Calculated properties

| compound | space group | case | experiment | theory | result |
|---|---|---|---|---|---|
| Mn3Co2 | P4_132, No. 213 | - | - | DFT (r2SCAN) | heat of formation -0.03 eV atom⁻¹ |
| Sr3LaAl3TaO12 | Amm2 | neutral O vacancy | - | DFT (r2SCAN) | change in total supercell magnetisation on introducing a vacancy -2.42 μ_B |
| Zr5Al3N | P6_3/mcm, No. 193 | (11-22) facet | - | DFT (PBEsol) | surface formation energy 1.88 J/m² |
| ZrSe2S | P2_1/m, No. 11 | - | - | optB86b-vdW | net spin moment 0.00 μB per atom |
| RbCuO2 | Cmcm, No. 63 | (010) facet | - | DFT (r2SCAN) | surface formation energy 0.32 J/m² |
| K2Fe4O7 | P-31m, No. 162 | - | - | r2SCAN+U, for its lowest face | surface formation energy per unit area 0.79 J/m²; surface ionization energy 4.19 eV |
| Li2MoO4 | R-3, No. 148 | - | - | DFT (r2SCAN) | depth of the hole polaron level 1.71 eV; hole self-trapping energy 0.67 eV |
| Tl2CdTe2 | Ibam | - | - | DFT (r2SCAN) | calculated density 7.11 g/cc; energy of cohesion 2.36 eV atom⁻¹ |
| Ti2Ni3Zn | P6_3/mmc, No. 194 | (0001) facet | - | DFT (r2SCAN) | workfunction 3.70 eV |
| UPtGe | Pnma | - | UPtGe (Imm2): volume 19.49 Å³/atom (diffraction) | DFT (r2SCAN) | atomic volume 20.1 Å^3/atom |
| Nb6GeSb | Pm-3, No. 200 | (210) facet | - | DFT (r2SCAN) | surface formation energy 2.09 J/m² |
| A15 Nb3Os | - | - | - | DFT (PBEsol) | bulk modulus 242 GPa |
| Hf3GeO8 | I-42m, No. 121 | - | - | DFT (r2SCAN) | calculated band gap 5.22 eV |
| Sr2Ta2O7 | Fd-3m | - | - | DFT (r2SCAN) | bulk modulus 168 GPa |
| Gd6WO12 | R-3, No. 148 | - | - | hybrid DFT (HSE06) | calculated direct band gap 4.42 eV |
| CuAlSeS | I212121 | - | - | DFT (r2SCAN) | atomic volume 19.9 Å^3/atom |
| ThCu4Al8 | I4/mmm, No. 139 | - | - | DFT (r2SCAN) | atomic volume 15.4 Å^3/atom |
| Cu2ZnSiSe2S2 | C2, No. 5 | - | - | r2SCAN+rVV10 | atomic volume 19.2 Å^3/atom |
| BaMgO2 | Cmcm, No. 63 | - | - | DFT (r2SCAN) | calculated direct band gap 3.86 eV |
| Y2Ni5Cu5 | Pmmm, No. 47 | - | - | DFT (r2SCAN) | atomic volume 13.8 Å^3/atom |
| LaAgSb2 | P4/nmm, No. 129 | - | - | r2SCAN+rVV10 | net spin moment 0.00 μB per atom |
| ScNiAl | P-62m, No. 189 | (11-21) facet, spin-unpolarized | - | DFT (r2SCAN) | surface formation energy 1.61 J/m² |
| A15 Ta3Au | Pm-3n, No. 223 | (111) facet | - | DFT (r2SCAN) | surface formation energy 2.41 J/m² |
| ZrTiTe3 | P2_1/m, No. 11 | (10-1) facet | - | r2SCAN+rVV10 | workfunction 4.44 eV |